formula, space group, functional, volume after relaxation with a machine-learning interatomic potential instead of DFT [Å³ per atom], "MLIP formation energy (MLIP-relaxed structure, no DFT relaxation) [eV per atom]", "ΔE_MLIP vs. competing phases (MLIP-relaxed, not DFT-relaxed) [meV per atom]", observed
BiMnSc, P6̄2m, "a learned potential, on a structure that the potential relaxed and DFT didn't", 21.17, -0.290, 227, -
KV2O2F5, I4/mmm, "a learned potential, on a structure that the potential relaxed and DFT didn't", 12.45, -2.934, 19, -
LiNb2N4, Pmm2, "a learned potential, on a structure that the potential relaxed and DFT didn't", 13.12, -0.514, 484, -
Cu₄NiZr, F4̄3m, "a learned potential, on a structure that the potential relaxed and DFT didn't", 13.06, -0.144, 35, -
SrCo2AsO, Cmcm, "a learned potential, on a structure that the potential relaxed and DFT didn't", 14.48, -1.163, 204, -
Sn₂RhRu₃Mg₂, P4̄m2, "a learned potential, on a structure that the potential relaxed and DFT didn't", 15.29, -0.312, 7, -
Tl₃La₅, Cmmm, "a learned potential, on a structure that the potential relaxed and DFT didn't", 31.24, -0.384, 81, -
ordered CuTe₀.₅S₁.₅, Cm, "a learned potential, on a structure that the potential relaxed and DFT didn't", 19.40, -0.157, 13, -
MgNd₂O₄, Cmce, "a learned potential, on a structure that the potential relaxed and DFT didn't", 12.86, -3.493, 70, -
Na5Si2BO8, C2, "a learned potential, on a structure that the potential relaxed and DFT didn't", 11.06, -2.556, 89, -
Li4Ni3GaGe2, R3m, "a learned potential, on a structure that the potential relaxed and DFT didn't", 12.39, -0.385, 21, -
Mn2Co2B, Ibam, "a learned potential, on a structure that the potential relaxed and DFT didn't", 10.77, -0.115, 121, -
WKOF₅, I4mm, "a learned potential, on a structure that the potential relaxed and DFT didn't", 22.53, -2.787, 12, -
Li₁₄N₅, R3̄m, "a learned potential, on a structure that the potential relaxed and DFT didn't", 8.68, -0.386, 55, -
BeCuCs₂F₆, P2₁/m, "a learned potential, on a structure that the potential relaxed and DFT didn't", 18.89, -2.830, 64, -
Be₂MgO₃, R3m, "a learned potential, on a structure that the potential relaxed and DFT didn't", 7.94, -2.937, 202, -
VNa₄O₄, I4̄, "a learned potential, on a structure that the potential relaxed and DFT didn't", 17.95, -1.898, 165, -
AgRbF₄, C2/m, "a learned potential, on a structure that the potential relaxed and DFT didn't", 18.47, -1.727, 25, -
Ni₃BeS₄, F222, "a learned potential, on a structure that the potential relaxed and DFT didn't", 18.71, -0.478, 202, -
AlLi₃GeO₅, Cm, "a learned potential, on a structure that the potential relaxed and DFT didn't", 7.97, -2.573, 44, -
CrSr₃N₄, R3m, "a learned potential, on a structure that the potential relaxed and DFT didn't", 15.50, -0.685, 235, "CrSr3N4 (Pbca): volume 17.02 Å³/atom (293 K, diffraction)"
Ni₂Mg₄Bi₂O₁₁, P1̄, "a learned potential, on a structure that the potential relaxed and DFT didn't", 11.46, -1.814, 107, -
CoLiGe, P4/nmm, "a learned potential, on a structure that the potential relaxed and DFT didn't", 14.67, -0.289, -5, -
Lu9Zr4Rh4Sb13, Cm, "a learned potential, on a structure that the potential relaxed and DFT didn't", 24.83, -1.109, 60, -